Computed values

compound & symmetry & system & theory & remark & theoretical lowest direct bandgap [eV] & experiment \\
\hline
rock-salt PbTe & Fm-3m & (001) surface, 12.9 Å film & DFT-LDA & - & 0.914 & bulk PbTe (rocksalt, Fm-3m): smallest direct gap = 0.32 eV (300 K, direct) \\
(100) ordered Hf$_{0.5}$Ti$_{0.5}$O$_2$ surface & I$\bar{4}$m2 & 3.9 Å film & HSEsol & - & 5.659 & - \\
caesium hexafluorobismuthate & R$\bar{3}$ & - & PBE+D3(BJ) & - & 2.745 & - \\
(100) ordered Ge$_{0.5}$Si$_{0.5}$O$_2$ surface & Pmn2$_1$ & 4.1 Å film & PBE0@PBE & - & 2.910 & - \\
(11$\bar{2}$0) ordered Ga$_{0.5}$Al$_{0.5}$P$_{0.5}$Sb$_{0.5}$ surface & R3m & 6.2 Å film & PBE+D3 & - & 0.203 & - \\
WMoSe4 & Pmmn & sheet, 4 layers & HSE06 hybrid DFT & - & 1.676 & bulk WMoSe4 (alloy, P63/mmc): smallest direct gap = 1.6 eV (80 K, reflectance) \\
(10$\bar{1}$0) wurtzite zinc telluride surface & - & 11.1 Å film & DFT (PBE) & - & 1.718 & ZnTe (P63mc): band gap = 2.3 eV (nanostructure, micro-photoluminescence of single nanowires at room temperature) \\
Sn2SSe & Amm2 & - & rev-vdW-DF2 & doubtful: the k-points may have missed a band edge, or a crossing of bands & 0.919 & - \\
ordered In$_{0.5}$Ga$_{0.5}$N & - & thin film exposing the (010) face, about 12 Å thick (on the ordered crystal's own axes), with Y for the outermost In & HSE06@PBE & - & 1.656 & - \\
(11$\bar{2}$0) rhombohedral aluminium carbide surface & R$\bar{3}$m & 5.0 Å film & r2SCAN meta-GGA & - & 0.654 & - \\
(110) ordered Sc$_{0.5}$Al$_{0.5}$N surface & P4/mmm & 12.8 Å film & DFT-LDA & - & 1.111 & - \\
GeZrO$_4$ & Cmmm & - & r2SCAN meta-GGA & - & 1.855 & - \\
YNbO4 & P2/c & (001) surface, 8.0 Å film & PBE0@PBE & - & 6.336 & bulk YNbO4 (monoclinic fergusonite, C2/c): band gap = 4.56 eV (powder, 300 K, diffuse reflectance) \\
Al4P2AsSb & R3m & (11-20) surface, 4.1 Å film & HSE06 hybrid DFT & - & 2.693 & - \\
Mg3O2Se & P-3m1 & (11-20) surface, 9.9 Å film & HSEsol & - & 0.618 & - \\
ordered W$_{0.5}$Mo$_{0.5}$Te$_2$ & Cm & two-dimensional structure, 2 layers & PBE0@PBE & - & 2.195 & - \\
ordered SnSe$_{0.5}$Te$_{0.5}$ & C2/m & two-dimensional structure, 1 layer & HSE06@PBE & - & 0.995 & - \\
(11$\bar{2}$0) Cs$_2$AgGaCl$_6$ surface & P$\bar{3}$m1 & 14.8 Å film & PBE+D3(BJ) & - & 2.291 & - \\
(101) Li$_2$PdH$_4$ surface & I4/mmm & 3.7 Å film & HSE06 hybrid DFT & - & 4.023 & - \\
PbZnSSe & P3m1 & - & HSE06 hybrid DFT & doubtful: the gap is so narrow that the bands may be crossed or inverted & 1.209 & - \\
(11$\bar{2}$0) Ge$_2$Si surface & P3m1 & 5.9 Å film, hydrogen-capped & DFT (PBEsol) & - & 1.430 & - \\
ScHO2 & Cmc21 & - & HSE06 hybrid DFT & - & 6.293 & - \\
Pb3CdTe4 & R-3m & - & DFT (PBE) & doubtful: the gap is so narrow that the bands may be crossed or inverted & 0.544 & - \\
Cd$_2$HgF$_6$ & Immm & - & PBE+D3 & - & 2.250 & - \\
Pb$_3$S$_2$Se & P$\bar{3}$m1 & - & DFT (PBE) & - & 0.234 & - \\
(0001) α-quartz germanium oxide surface & - & 9.5 Å film & HSE06@PBE & - & 5.465 & bulk GeO2 (hexagonal, quartz type, P3121): band gap = 6.6 eV \\
ordered Sn$_{0.75}$Ge$_{0.25}$O & P2$_1$ & two-dimensional structure, 1 layer & PBE0@PBE & - & 4.033 & - \\
wurtzite AlP & P63mc & (11-20) surface, 3.9 Å film & GLLB-SC & - & 4.230 & bulk AlP (zincblende, F-43m): smallest direct gap = 3.62 eV (300 K, excitonic gap, photoluminescence) \\
monoclinic GaAlO3 & C2/m & (110) surface, 5.8 Å film & HSE06@PBE & - & 4.896 & GaAlO3 (alloy, R-3c): band gap = 6.45 eV (film, XPS energy-loss onset) \\
BiSbTe$_3$ & P2/m & two-dimensional structure, 2 layers & HSE06 hybrid DFT & - & 0.748 & - \\
(110) rock-salt potassium fluoride surface & - & 5.6 Å film & HSE06@PBE & - & 6.375 & bulk KF (rock salt, Fm-3m): band gap = 10.8 eV (mostly low-temperature values) \\
caesium chloride & - & thin film exposing the (001) face, about 11 Å thick & DFT (PBEsol) & - & 4.693 & - \\